Task: estimate the GGA-PBEsol result for Sc4CSeS2 (space group #139).
Answer: compression modulus 109 GPa

Task: estimate the SevenNet-0 (machine-learned potential) result for Pd3Sn4 (space group R-3m).
Answer: compression modulus 84 GPa

Task: estimate the PET-OMAD-S+D3(BJ) (machine-learned potential) result for Rb4K4Ag4As3P (space group #8).
Answer: compression modulus 26 GPa

Task: estimate the PET-OMat-S (machine-learned potential) result for CoPd2Ni5 (space group #71).
Answer: compression modulus 184 GPa

Q: What does r2SCAN+D3(BJ) give for PdPtSn2S8 (space group #2)?
A: The compression modulus is 46 GPa.

Task: estimate the EAM (force field) result for TaTi2Ni3Al18 (space group C2).
Answer: compression modulus 77 GPa

Task: estimate the GGA-PBEsol result for Zr5Ru4Ni (space group #123).
Answer: compression modulus 185 GPa

Q: What does DFT-LDA give for cubic CaGeO3 perovskite?
A: The compression modulus is 209 GPa.
In the lab, CaGeO3 (orthorhombic perovskite, Pnma) shows a bulk modulus of 194 GPa (single crystal, high-pressure single-crystal X-ray diffraction).

Task: estimate the PET-OMAD-S (machine-learned potential) result for Ga3AlSeTe5 (space group #8).
Answer: compression modulus 25 GPa

Task: estimate the MEAM (force field) result for FeMnCo2Ni8 (space group #162).
Answer: compression modulus 189 GPa

Q: What does SevenNet-0 (machine-learned potential) give for La6SeSO6 (space group R3)?
A: The compression modulus is 57 GPa.

Q: What does SevenNet-0 (machine-learned potential) give for CaPdMnGe2 (space group #119)?
A: The compression modulus is 68 GPa.

Q: What does GGA-PBEsol give for LaPt2Ni3 (space group #191)?
A: The compression modulus is 171 GPa.

Q: What does GGA-PBEsol give for SrNiGa3 (space group #107)?
A: The compression modulus is 73 GPa.

Q: What does PET-OMAD-S (machine-learned potential) give for V8Sn (space group #139)?
A: The compression modulus is 159 GPa.

Q: What does GGA-PBEsol give for VIr3 (space group #194)?
A: The compression modulus is 356 GPa.